Al2BAs3 (I-4m2) / DFT (r2SCAN) / length of lattice vector a 3.776 Å / lattice constant c 16.59 Å / density ρ 4.066 g/cc / average nearest-neighbor distance ⟨dNN⟩ 2.306 Å / minimum first-shell coordination distance d_min of As 2.206 Å / longest center-to-vertex distance in the As coordination polyhedron 2.420 Å
WSSe (R3m) / r²SCAN+D3(BJ) / length of lattice vector a 3.235 Å / lattice constant c 19.02 Å / density ρ 8.523 g/cc / average nearest-neighbor distance ⟨dNN⟩ 2.449 Å / minimum first-shell coordination distance d_min of W 2.411 Å / longest center-to-vertex distance in the W coordination polyhedron 2.525 Å
ordered Cd0.5Zn0.5S0.5Se0.5 (Pmm2) / DFT (r2SCAN) / length of lattice vector a 4.027 Å / unit cell dimension b 4.078 Å / lattice constant c 5.830 Å / density ρ 5.011 g/cc / average nearest-neighbor distance ⟨dNN⟩ 2.436 Å
BaHfAs2O8 (C2/m) / DFT (r2SCAN) / length of lattice vector a 8.608 Å / unit cell dimension b 5.567 Å / lattice constant c 7.973 Å / density ρ 5.170 g/cc / lattice parameter β (conventional cell) 93.61 degrees
Sr2Ru4Si3Ge (Amm2), at 2.5 GPa / DFT (r2SCAN) / length of lattice vector a 5.995 Å / unit cell dimension b 5.993 Å / lattice constant c 10.02 Å / density ρ 6.794 g/cc / average nearest-neighbor distance ⟨dNN⟩ 2.543 Å / minimum first-shell coordination distance d_min of Ru 2.349 Å
Ir5Rh (P4/mmm) / DFT (r2SCAN) / length of lattice vector a 2.713 Å / lattice constant c 11.52 Å / density ρ 20.85 g/cc / average nearest-neighbor distance ⟨dNN⟩ 2.705 Å
Mg3Y6Al2In (Immm) / DFT (r2SCAN) / length of lattice vector a 5.240 Å / unit cell dimension b 7.427 Å / lattice constant c 15.73 Å / density ρ 4.205 g/cc / average nearest-neighbor distance ⟨dNN⟩ 3.186 Å / minimum first-shell coordination distance d_min of Mg 3.178 Å
SiP (silicon phosphide) (R-3m), ε_biax = -2% in the (0001) plane / r²SCAN+D3(BJ) / length of lattice vector a 3.446 Å / lattice constant c 22.82 Å / density ρ 2.507 g/cc / average nearest-neighbor distance ⟨dNN⟩ 2.232 Å / minimum first-shell coordination distance d_min of P 2.232 Å / longest center-to-vertex distance in the P coordination polyhedron 2.232 Å; vs observed: unstrained SiP (Cmc21): density = 2.4 g/cm³ (powder)
Ga4AlN2As3 (R3m) / DFT (r2SCAN) / length of lattice vector a 3.693 Å / lattice constant c 45.49 Å / density ρ 5.180 g/cc / average nearest-neighbor distance ⟨dNN⟩ 2.145 Å / minimum first-shell coordination distance d_min of Al 1.871 Å / longest center-to-vertex distance in the Al coordination polyhedron 1.871 Å
ZrPd2Zn3 (P4mm) / DFT (r2SCAN) / length of lattice vector a 3.170 Å / lattice constant c 9.237 Å / density ρ 8.950 g/cc / average nearest-neighbor distance ⟨dNN⟩ 2.671 Å / average distance d_avg from Zr to the 14 nearest atoms 3.021 Å
BaLaCuO4 (I4mm) / DFT (r2SCAN) / length of lattice vector a 3.910 Å / lattice constant c 12.84 Å / density ρ 6.834 g/cc / average nearest-neighbor distance ⟨dNN⟩ 2.160 Å
In2Ga2Al3P7 (R3m) / DFT (r2SCAN) / length of lattice vector a 3.951 Å / lattice constant c 68.03 Å / density ρ 3.612 g/cc / average nearest-neighbor distance ⟨dNN⟩ 2.387 Å
PtZn2Au (P4/mmm) / DFT (r2SCAN) / length of lattice vector a 2.867 Å / lattice constant c 7.263 Å / density ρ 14.54 g/cc / average nearest-neighbor distance ⟨dNN⟩ 2.689 Å / average distance d_avg from Au to the 12 nearest atoms 2.816 Å / average distance d_avg from Zn to the 12 nearest atoms 2.771 Å
CsY2TlSe4 (P-6m2) / hybrid DFT (HSE06) / length of lattice vector a 4.204 Å / lattice constant c 16.10 Å / density ρ 5.598 g/cc / average nearest-neighbor distance ⟨dNN⟩ 3.030 Å
Al2SSe2 (Cc), ε_biax = +2% in the (010) plane / DFT (r2SCAN) / length of lattice vector a 11.88 Å / unit cell dimension b 6.572 Å / lattice constant c 7.509 Å / density ρ 3.231 g/cc / average nearest-neighbor distance ⟨dNN⟩ 2.288 Å / minimum first-shell coordination distance d_min of Se 2.435 Å
ZrAgZn (P-6m2) / DFT (r2SCAN) / length of lattice vector a 4.605 Å / lattice constant c 2.891 Å / density ρ 8.270 g/cc / average nearest-neighbor distance ⟨dNN⟩ 2.736 Å / average distance d_avg from Ag to the 11 nearest atoms 2.902 Å
Co3Ge (Pm-3m) / DFT (r2SCAN) (remark: doubtful: the cells may be in different spin or electronic states, so their differences needn't come from the stated change) / length of lattice vector a 3.594 Å / density ρ 8.924 g/cc / average nearest-neighbor distance ⟨dNN⟩ 2.541 Å / average distance d_avg from Ge to the 12 nearest atoms 2.541 Å
Sc2GaN3 (I4/mmm) / hybrid DFT (HSE06) / length of lattice vector a 3.134 Å / lattice constant c 13.13 Å / density ρ 5.193 g/cc / average nearest-neighbor distance ⟨dNN⟩ 2.139 Å / minimum first-shell coordination distance d_min of Ga 2.142 Å / longest center-to-vertex distance in the Ga coordination polyhedron 2.216 Å
BaCa3S4 (P4/mmm), at 2 GPa / hybrid DFT (HSE06) / length of lattice vector a 4.156 Å / lattice constant c 11.62 Å / density ρ 3.192 g/cc / average nearest-neighbor distance ⟨dNN⟩ 2.816 Å
Ca2SnBi (P4/mmm) / DFT (r2SCAN) / length of lattice vector a 5.130 Å / lattice constant c 4.462 Å / density ρ 5.768 g/cc / average nearest-neighbor distance ⟨dNN⟩ 3.399 Å / average distance d_avg from Ca to the 12 nearest atoms 3.475 Å
8H-SiC (P63mc) / DFT (r2SCAN) / length of lattice vector a 3.078 Å / lattice constant c 20.13 Å / density ρ 3.224 g/cc / average nearest-neighbor distance ⟨dNN⟩ 1.885 Å / minimum first-shell coordination distance d_min of C 1.884 Å / longest center-to-vertex distance in the C coordination polyhedron 1.893 Å; vs observed: a = 3.079, c = 20.147 Å (8H, 300 K); SiC (4H, P63mc): density = 3.21 g/cm³
Ba2AlTaO6 (barium aluminum tantalate) (Fm-3m), under an applied pressure of 4 GPa / DFT (r2SCAN) / length of lattice vector a 7.917 Å / density ρ 7.744 g/cc / average nearest-neighbor distance ⟨dNN⟩ 2.131 Å / minimum first-shell coordination distance d_min of Ba 2.799 Å / longest center-to-vertex distance in the Ba coordination polyhedron 2.799 Å / volumetric strain -2.115 %
MnFeZn4 (P4/mmm) / DFT (PBEsol) / length of lattice vector a 2.626 Å / lattice constant c 11.14 Å / density ρ 8.047 g/cc / average nearest-neighbor distance ⟨dNN⟩ 2.581 Å
tilasite (CaMgAsO4F) / DFT (r2SCAN) / length of lattice vector a 6.698 Å / unit cell dimension b 8.944 Å / lattice constant c 7.066 Å / density ρ 3.801 g/cc / average nearest-neighbor distance ⟨dNN⟩ 1.815 Å / lattice parameter β (conventional cell) 113.4 degrees; vs observed: a = 6.691, b = 8.958, c = 7.577 Å (powder X-ray diffraction, on the paper's own axes), density = 3.77 g/cm³ (tilasite, measured specific gravity)